r2SCAN predicts that ZnCo2La in #166 (remark: metallic, and in good metals electrons carry most of the heat) has a Pugh's ductility index (B/G) of 2.70, a longitudinal speed of sound of 4.23 km s⁻¹, a S-wave velocity VS of 2.11 km s⁻¹, an average sound velocity of 2.36 km s⁻¹, a Debye temperature (ΘD) of 263 K and a minimum lattice thermal conductivity κ_min of 0.66 W/(m·K).
r2SCAN gives ZrPt2O6 in #162 a Pugh's ductility index (B/G) of 2.40, a longitudinal speed of sound of 6.12 km s⁻¹, a S-wave velocity VS of 3.17 km s⁻¹, an average sound velocity of 3.55 km s⁻¹, a Debye temperature (ΘD) of 468 K and a minimum lattice thermal conductivity κ_min of 1.4 W/(m·K).
r2SCAN+rVV10 predicts that BiY6As3Se2 in #12 (remark: metallic, and in good metals electrons carry most of the heat) has a Pugh's ductility index (B/G) of 1.53, a longitudinal speed of sound of 4.90 km s⁻¹, a S-wave velocity VS of 2.89 km s⁻¹, an average sound velocity of 3.21 km s⁻¹, a Debye temperature (ΘD) of 325 K and a minimum lattice thermal conductivity κ_min of 0.69 W/(m·K).
r2SCAN predicts that SnZn2SiAs4 in #121 has a Pugh's ductility index (B/G) of 1.68, a longitudinal speed of sound of 4.92 km s⁻¹, a S-wave velocity VS of 2.84 km s⁻¹, an average sound velocity of 3.15 km s⁻¹, a Debye temperature (ΘD) of 329 K and a minimum lattice thermal conductivity κ_min of 0.72 W/(m·K).
r2SCAN predicts that cubic BAs has a Pugh's ductility index (B/G) of 1.03, a longitudinal speed of sound of 7.89 km s⁻¹, a S-wave velocity VS of 5.13 km s⁻¹, an average sound velocity of 5.63 km s⁻¹, a Debye temperature (ΘD) of 700 K and a minimum lattice thermal conductivity κ_min of 1.8 W/(m·K). As measured, BAs (F-43m) has a Debye temperature of 800 K (zincblende).
r2SCAN predicts that ScCoRhGa in F-43m (remark: metallic, and in good metals electrons carry most of the heat) has a Pugh's ductility index (B/G) of 1.95, a longitudinal speed of sound of 5.47 km s⁻¹, a S-wave velocity VS of 3.02 km s⁻¹, an average sound velocity of 3.36 km s⁻¹, a Debye temperature (ΘD) of 414 K and a minimum lattice thermal conductivity κ_min of 1.1 W/(m·K).
r2SCAN gives Ga2Ir4FeMg in #123 (remark: metallic, and in good metals electrons carry most of the heat) a Pugh's ductility index (B/G) of 2.04, a longitudinal speed of sound of 5.07 km s⁻¹, a S-wave velocity VS of 2.76 km s⁻¹, an average sound velocity of 3.08 km s⁻¹, a Debye temperature (ΘD) of 382 K and a minimum lattice thermal conductivity κ_min of 1.0 W/(m·K).
r2SCAN gives Ni7La2 in #194 (remark: metallic, and in good metals electrons carry most of the heat) a Pugh's ductility index (B/G) of 2.74, a longitudinal speed of sound of 4.74 km s⁻¹, a S-wave velocity VS of 2.35 km s⁻¹, an average sound velocity of 2.63 km s⁻¹, a Debye temperature (ΘD) of 320 K and a minimum lattice thermal conductivity κ_min of 0.88 W/(m·K). As measured, it has a Debye temperature of 280 K (hexagonal Ce2Ni7 type, single crystal, calorimetric, relaxation calorimetry).
r2SCAN predicts that Cu2CaSrF8 in #82 has a Pugh's ductility index (B/G) of 2.70, a longitudinal speed of sound of 5.18 km s⁻¹, a S-wave velocity VS of 2.58 km s⁻¹, an average sound velocity of 2.90 km s⁻¹, a Debye temperature (ΘD) of 362 K and a minimum lattice thermal conductivity κ_min of 1.0 W/(m·K).
r2SCAN gives Ta2NbW8 in C2/m (remark: metallic, and in good metals electrons carry most of the heat) a Pugh's ductility index (B/G) of 2.27, a longitudinal speed of sound of 5.03 km s⁻¹, a S-wave velocity VS of 2.65 km s⁻¹, an average sound velocity of 2.96 km s⁻¹, a Debye temperature (ΘD) of 347 K and a minimum lattice thermal conductivity κ_min of 0.89 W/(m·K).
r2SCAN gives LaRbO2 in #166 a Pugh's ductility index (B/G) of 1.94, a longitudinal speed of sound of 4.73 km s⁻¹, a S-wave velocity VS of 2.61 km s⁻¹, an average sound velocity of 2.91 km s⁻¹, a Debye temperature (ΘD) of 321 K and a minimum lattice thermal conductivity κ_min of 0.76 W/(m·K).
r2SCAN+rVV10 predicts that Bi3ScSr3 in #12 has a Pugh's ductility index (B/G) of 2.42, a longitudinal speed of sound of 2.90 km s⁻¹, a S-wave velocity VS of 1.50 km s⁻¹, an average sound velocity of 1.68 km s⁻¹, a Debye temperature (ΘD) of 148 K and a minimum lattice thermal conductivity κ_min of 0.29 W/(m·K).
r2SCAN+rVV10 predicts that AlSeCl7 in #1 has a Pugh's ductility index (B/G) of 1.65, a longitudinal speed of sound of 3.06 km s⁻¹, a S-wave velocity VS of 1.77 km s⁻¹, an average sound velocity of 1.96 km s⁻¹, a Debye temperature (ΘD) of 196 K and a minimum lattice thermal conductivity κ_min of 0.41 W/(m·K).
r2SCAN+U gives AgZnNiF6 in C2/c a Pugh's ductility index (B/G) of 3.04, a longitudinal speed of sound of 4.70 km s⁻¹, a S-wave velocity VS of 2.25 km s⁻¹, an average sound velocity of 2.53 km s⁻¹, a Debye temperature (ΘD) of 324 K and a minimum lattice thermal conductivity κ_min of 0.95 W/(m·K).
r2SCAN gives WTiB3 in #63 (remark: metallic, and in good metals electrons carry most of the heat) a Pugh's ductility index (B/G) of 1.24, a longitudinal speed of sound of 8.17 km s⁻¹, a S-wave velocity VS of 5.10 km s⁻¹, an average sound velocity of 5.62 km s⁻¹, a Debye temperature (ΘD) of 797 K and a minimum lattice thermal conductivity κ_min of 2.3 W/(m·K).
r2SCAN+rVV10 gives C9H6EuN3O7 in #2 a Pugh's ductility index (B/G) of 2.14, a longitudinal speed of sound of 4.12 km s⁻¹, a S-wave velocity VS of 2.21 km s⁻¹, an average sound velocity of 2.47 km s⁻¹, a Debye temperature (ΘD) of 337 K and a minimum lattice thermal conductivity κ_min of 1.0 W/(m·K).